Calculated properties

According to PBEsol, a (110) slab of PdNiZnIn (space group F-43m, #216) (10.9 Å film) has a work function of 4.65 eV.
At the PBEsol+D3 level, the neutral aluminum vacancy in zinc-blende AlAs (54-atom cell) (remark: doubtful: the moment doesn't fit the electron count, so bands are partly filled on this k-mesh) shows a net spin moment of the cell of 1.25 μB and a largest spin moment on one atom of 0.213 μB.
According to LDA, MgNiSi (space group Pnma) (remark: doubtful: it includes the strain energy of another functional's geometry) has an energy of formation of -0.50 eV per atom.
According to r2SCAN+D3(BJ), a zirconium-for-molybdenum substitution in rocksaline MgMoN₂ (1 in 8) has a substitution energy of -0.13 eV.
At the r²SCAN level, P substituting for C (next to 3 Ta and 3 Ti) in TaTi2C3 (space group P-3m1) (1 in 12) shows a lattice constant a of 3.140 Å, a lattice constant c of 7.664 Å, a mean distance from the doped site to its 6 nearest neighbours of 2.363 Å and a change in volume per atom of 4.029 %.
At the SCAN level, a 2D sheet of PbAt₂ (space group P6₃mc, #186) (2 layers) shows an ionization potential of 6.00 eV.
At the PBEsol level, an oxygen-for-nitrogen substitution (site 2 of 8) in InAl₃N₄ (space group Pm, #6) (1 in 16) (remark: doubtful: the moment doesn't fit the electron count, so bands are partly filled on this k-mesh) shows a calculated widest gap near the Fermi level of 1.460 eV and a calculated gap between filled and empty levels of 0.000 eV.
At the rMS-RPBEl level, Ir₂Co₂PtAl₅ (space group C2/m, #12) shows a density of states within about 0.4 eV of the Fermi level of 0.347 states/eV per atom.
According to WC, a tellurium-for-selenium substitution (3-fold site) in Mo₃Se₄ (space group R-3, #148) (1 in 16) (remark: doubtful: it includes the strain energy of another functional's geometry) has a substitution energy of 0.54 eV.
According to PBEsol, neutral antisite nickel on the aluminum sublattice (next to 6 Al, 2 Co, 2 Ir and 4 Ni) in IrCoNi₄Al₆ (space group I4mm, #107) (24-atom cell, from the pure elements) has a defect formation energy of 1.45 eV.
According to r2SCAN+SOC, a (10-10) slab of Mg₂Ir₃Sb (space group P-3m1, #164) (11.5 Å film) has a work function of 4.12 eV.
According to r2SCAN+D3(BJ), a silicon-for-arsenic substitution in Ga₄N₂PAs (space group Amm2, #38) (1 in 6) (remark: doubtful) has a substitution energy of 1.59 eV.
According to PBEsol, Zr9Si15Ge2C22 (space group Cm) (far pair) has a shortest distance between the two Ge atoms of 9.031 Å.
At the PBEsol level, a neutral Cu-on-Si antisite in Cu2MnSiS4 (space group I-42m) (32-atom cell, from the pure elements) shows a defect formation energy of 1.44 eV.
According to HSE06, a (11-20) slab of ScCuIn (space group P6₃/mmc, #194) (6.7 Å film) (remark: doubtful) has a density of states within about 0.2 eV of the Fermi level of 0.604 states/eV per atom.
According to r²SCAN, a palladium-for-titanium substitution in A15 Ti₃Ir (1 in 24) has a density of states within about 0.4 eV of the Fermi level of 1.151 states/eV per atom.
According to PBEsol, NpOs₂Si₂ (space group I4/mmm, #139) has a lattice constant a of 4.108 Å, a lattice constant c of 9.620 Å, a density of 13.78 g/cm³, a mean distance to the nearest neighbour of 2.536 Å and a shortest distance between two atoms of 2.384 Å.
According to r2SCAN+rVV10, a (10-10) slab of Sc₂Fe₃Cu (space group P6₃/mmc, #194) (8.3 Å film) has a net moment of 1.07 μB per atom.
According to PBEsol, a neutral tellurium interstitial in CdHg₄Te₅ (space group I-4, #82) (30-atom cell) has a calculated gap between filled and empty levels of 0.000 eV.
According to r2SCAN+D3(BJ), Ti₆TaIn₅ (space group Cmmm, #65) has an energy of formation of -0.21 eV per atom.
At the HSE06 level, a scandium-for-niobium substitution in Nb₂Zn₃Ga (space group R-3m, #166) (1 in 8) shows a substitution energy of 0.06 eV.
According to PBEsol, K₄Cd₂PbSn (space group Amm2, #38) has a bulk modulus of 15 GPa.
At the SevenNet-0 (machine-learned potential) level, a (100) slab of Pd₂Ge (space group I4/mmm, #139) (13.9 Å film) (remark: doubtful) shows a surface energy of 1.05 J/m².
According to r²SCAN, the (001) surface of IrPd8 (space group I4/mmm) (5.8 Å film) has a work function of 5.11 eV.
According to HSE06, an aluminum-for-tantalum substitution in TaSi₂ (space group P3₁12, #151) (1 in 9) (remark: doubtful: it includes the strain energy of another functional's geometry) has a substitution energy of 3.43 eV.
According to r²SCAN, a copper-for-magnesium substitution (next to 4 Se) in Mg₂Zn₃SSe₄ (space group Imm2, #44) (1 in 10) has a substitution energy of 3.12 eV.
According to r2SCAN+D3(BJ), a 2D sheet of Pt₅Se₇Te₃ (space group Cm, #8) (1 layer) has a calculated smallest direct gap of 1.167 eV.
According to r2SCAN+D3(BJ)-ATM, SrGaAlSe₄ (space group P4/nbm, #125) has a mean electron mass of 0.33 electron masses.
According to PBEsol, CsK₃Sc₄Te₈ (space group Imm2, #44) has a hole mass (harmonic mean over directions) of 0.309 m_e and an energy of mixing from CsScTe2 and KScTe2 in the P63/mmc structure of 4.522 meV/atom.
According to r²SCAN, a (101) slab of TaAu (space group P4/mmm, #123) (11.8 Å film) has a mean distance to the nearest neighbour of 2.813 Å, a distance between the film's outermost nuclei of 9.539 Å and a shortest distance between two atoms of 2.739 Å.
At the r²SCAN level, TaRh₃ (space group P6₃/mmc, #194) shows a volume of 14.4 Å³ per atom. In the lab, TaRh3 (Pm-3m) shows a volume of 14.38 Å³/atom (diffraction).
At the r2SCAN+D3(BJ) level, a bismuth-for-molybdenum substitution in WMoS₂Te₂ (space group P2₁/m, #11) (1 in 4) shows a density of states within about 0.4 eV of the Fermi level of 0.339 states/eV per atom.